Simulation summary

Compound  Symmetry  Theory  Volume [Å³ per atom]  experiment
L12 ScPt3  Pm-3m  DFT (PBEsol)  15.4  volume 15.45 Å³/atom (diffraction)
ferroelectric Sn₂P₂S₆  -  vdW-DF-cx  22.2  volume 22.86 Å³/atom (diffraction)
alpha-MnMoO4  C2/m  AM05  13.9  volume 14.23 Å³/atom (diffraction)
Sc3CrO6  R-3  optB88-vdW  11.4  -